Ge2ZrF8 in C2/m, +1% uniaxial strain parallel to [010] | revM06 | theoretical E_g (direct) 7.693 eV
Co2AuSn in P4/mmm, (100)-plane biaxial strain: +1% | MVS | density of states within about 0.2 eV of the Fermi energy 1.212 states/eV per atom | Fermi velocity averaged over the Fermi surface 2.470 10⁵ m/s | DOS spin polarization near E_F -68.80 % | highest spin magnetic moment among all atomic sites 1.456 μB
SrPbCu2As2 in P-3m1 | r2SCAN meta-GGA | ρ_calc 7.225 g/cm³ | ⟨d_NN⟩ 2.681 Å | a-axis lattice constant 4.197 Å | c 8.614 Å | average nearest-neighbor distance at the 12-coordinate Pb site 3.214 Å
SrPbH2O2ClBr in P3m1, +0.8% uniaxial strain parallel to [11-20] | HSE06 hybrid DFT | average lateral strain -0.255 %
Pd2Pt6In in Imm2, (100)-plane biaxial strain: +2.25% | r2SCAN meta-GGA | longest In–X distance (X = first-shell neighbor) 2.907 Å | strain perpendicular to the (100) plane -3.288 %
C4H4S2 in P21 | DFT-LDA | theoretical energy gap 1.63 eV
HfZrSnSe6 in R-3, R-3-type order, 0% pairs of dissimilar atoms | HSE06+D3 | energy difference ΔE with respect to the R3 ordered configuration -18.74 meV/atom
In7GaAs4P4 in Pm | sX-LDA | theoretical E_g (direct) 0.422 eV
Sc3Ga2N5 in I-4m2, (001)-plane biaxial strain: -1.2% | mBJ | theoretical E_g (direct) 3.160 eV
Ni3O8 in R-3 | MACE-MPA-0 (machine-learned potential) (remark: without LO-TO splitting) | maximum zone-center phonon frequency (no LO-TO splitting) 951 cm^-1
NaInBi in P1 | DFT-LDA | formation energy from the elements -0.21 eV/atom
Ag7Zr6F31 in R-3, +1% uniaxial strain parallel to [11-20] | evGW0@r2SCAN | theoretical energy gap 6.31 eV
alpha-silver antimony sulfide in C2/c, (100)-plane biaxial strain: -1.2% | HSE06@PBE | theoretical energy gap 2.14 eV [expt.: unstrained AgSbS2 (miargyrite, C2/c): band gap 1.7 eV]
In2BiSb in P-4m2 | DFT-LDA | formation energy from the elements -0.02 eV/atom
bismuth arsenate in I41/amd | DFT (PBEsol) | compression modulus 118 GPa
MoFeIr2 in P4/mmm | MACE-MPA-0 (machine-learned potential) | average volume per atom 13.9 Å^3/atom
Ta5Pt in C2/m | EAM (force field) | lowest optical phonon frequency at Γ (imaginary shown as negative) 68.81 cm^-1
NbRuN in P4/nmm | DFT (PBEsol) | formation energy from the elements -0.69 eV/atom
Ca2Fe2N3 in C2/m, -1.6% uniaxial strain parallel to [010] | r2SCAN meta-GGA | a-axis lattice constant 9.878 Å | b-axis lattice constant 3.210 Å | c 5.605 Å | ρ_calc 4.546 g/cm³ | ⟨d_NN⟩ 2.007 Å | minimum first-shell coordination distance d_min of N 1.797 Å
lithium aluminate in Cm | RPA@r2SCAN | formation energy from the elements -2.90 eV/atom [expt.: LiAlO2 (P41212): formation enthalpy -1190 kJ/mol, or -3.08 eV/atom (298 K, Kubaschewski's thermochemical tables)]
zinc gallium selenide in Fd-3m, -1.5% uniaxial strain parallel to [110] | DFT (PBEsol) | theoretical E_g (direct) 0.517 eV [expt.: unstrained ZnGa2Se4 (defective stannite, I-42m): band gap 2.32 eV (single crystal, 298 K, optical absorption)]
TaMoRuIr5 in Pmm2 | SevenNet-0 (machine-learned potential) | average volume per atom 15.0 Å^3/atom
barium nickelate in P63mc, (0001)-plane biaxial strain: +0.75% | PBEsol+DMFT | highest long-lived on-site d-electron moment in the paramagnetic (PM) phase 0.040 μB | largest unscreened (instantaneous) d-shell local moment 1.183 μB
LaHfPO6 in P312 | HSE12s | theoretical energy gap 5.35 eV
GST124, free-standing 2D crystal, uniaxially strained by +1% along a shortest lattice vector | DFT (PBEsol) (remark: doubtful: the gap is so narrow that the bands may be inverted) | hole conductivity effective mass (directional harmonic mean) 0.224 m_0
fcc silver, (111)-plane biaxial strain: -0.75% | EAM (force field) | average volume per atom 16.9 Å^3/atom [expt.: unstrained Ag (Fm-3m): volume 17.06 Å³/atom (diffraction)]
InAl4As4Sb in R3m, -0.5% biaxial strain in the (0001) plane | MACE-MPA-0 (machine-learned potential) | energy relative to the unstrained structure 0.512 meV/atom | average in-plane stress (σ_xx + σ_yy)/2 (tensile > 0) -0.644 GPa
Ta5Au in C2/m | HSE06 hybrid DFT | average volume per atom 17.9 Å^3/atom
InGaAl3Sb5 in R3m, R3m order with 21% unlike pairs | DFT (PBEsol) | average volume per atom 30.2 Å^3/atom
tantalum phosphide in I41md | DFT (PBEsol) (remark: doubtful: two programs disagree under PBEsol) | absorption index k at 589 nm 2.448
In7NP3As3 in R3m | r2SCAN meta-GGA | ρ_calc 5.309 g/cm³ | ⟨d_NN⟩ 2.497 Å | a-axis lattice constant 4.152 Å | c 71.36 Å | average first-shell bond length around the In site 2.542 Å
La3SnC2 in I4/mmm | MACE-MPA-0 (machine-learned potential) | compression modulus 62 GPa